Computed values

r2SCAN+U predicts that Cu2RaO4 (space group #128) has an average volume per atom of 16.7 Å^3/atom.
r2SCAN+rVV10 gives ZnCdHg2S4 (space group #31) an average volume per atom of 23.7 Å^3/atom.
r2SCAN+rVV10 predicts that CdAl2Te4 (space group Pmm2) has an average volume per atom of 32.4 Å^3/atom.
r2SCAN meta-GGA predicts that MnReTaB2 (space group #127) has an average volume per atom of 10.8 Å^3/atom.
r2SCAN meta-GGA gives Zn2CuCa (space group #63) an average volume per atom of 18.4 Å^3/atom.
r2SCAN meta-GGA predicts that Al3B8 (space group #65) has an average volume per atom of 9.0 Å^3/atom.
r2SCAN meta-GGA gives CrSi2O5 (space group #62) an average volume per atom of 17.5 Å^3/atom.
r2SCAN meta-GGA gives NiMo3Sc2 (space group #166) an average volume per atom of 17.0 Å^3/atom.
r2SCAN meta-GGA gives ZnAg2SiS4 (space group #7) an average volume per atom of 20.9 Å^3/atom.
r2SCANh predicts that NbTiZrCsO7 (space group #2) has an average volume per atom of 16.6 Å^3/atom.
r2SCAN+rVV10 predicts that GeSi5 (space group #119) has an average volume per atom of 20.4 Å^3/atom.
r2SCAN meta-GGA gives ScGdN2 (space group #166) an average volume per atom of 13.3 Å^3/atom.
As measured, CuLaO2 (R-3m) has a volume of 18.10 Å³/atom (diffraction). HSEsol predicts that 3R-CuLaO2 has an average volume per atom of 17.6 Å^3/atom.
r2SCAN meta-GGA gives Hf3S4 (space group #160) an average volume per atom of 19.6 Å^3/atom.
r2SCAN meta-GGA gives Ga2MgO4 (space group #74) an average volume per atom of 10.2 Å^3/atom.
r2SCAN+rVV10 predicts that Al9O14NF2 (space group #2) has an average volume per atom of 9.3 Å^3/atom.
GGA-PBEsol gives Zr3N2 (space group #166) an average volume per atom of 14.2 Å^3/atom.
r2SCAN meta-GGA gives SrN4 (space group #139) an average volume per atom of 15.6 Å^3/atom.
r2SCAN meta-GGA predicts that SnInCu4 (space group #216) has an average volume per atom of 15.0 Å^3/atom.
r2SCAN+rVV10 predicts that P4Se3 (space group #160) has an average volume per atom of 26.3 Å^3/atom.
HSE06 hybrid DFT predicts that Ta2Zr2O9 (space group #38) has an average volume per atom of 14.0 Å^3/atom.
r2SCAN meta-GGA predicts that Mg2YKS4 (space group #164) has an average volume per atom of 24.4 Å^3/atom.
r2SCAN meta-GGA predicts that CuBS2 (space group #33) has an average volume per atom of 14.1 Å^3/atom.
r2SCAN meta-GGA gives K4TaNb3B8O24 (space group #148) (spin-unpolarized) an average volume per atom of 12.5 Å^3/atom.
r2SCAN meta-GGA gives NbAlNa2O5 (space group #46) an average volume per atom of 12.1 Å^3/atom.
r2SCAN meta-GGA predicts that CdCu2GeTeS3 (space group #8) has an average volume per atom of 21.8 Å^3/atom.
Measurements on ZrPbS3 (Pnma) find a volume of 23.63 Å³/atom (diffraction). r2SCAN+rVV10 predicts that ZrPbS3 (space group #62) has an average volume per atom of 23.2 Å^3/atom.
r2SCAN+rVV10 gives SnPrNaSe3 (space group #44) an average volume per atom of 27.3 Å^3/atom.
r2SCAN+rVV10 gives Sn2Tl2TeS4 (space group #15) an average volume per atom of 27.7 Å^3/atom.
Experimentally, ZrIr3 (Pm-3m) has a volume of 15.33 Å³/atom (diffraction). r2SCAN+rVV10 gives L12 ZrIr3 (space group Pm-3m) an average volume per atom of 15.3 Å^3/atom.
r2SCANh predicts that MnNi3O6 (space group #2) has an average volume per atom of 9.1 Å^3/atom.
r2SCAN meta-GGA gives Zn3SiO5 (space group P21) an average volume per atom of 12.3 Å^3/atom.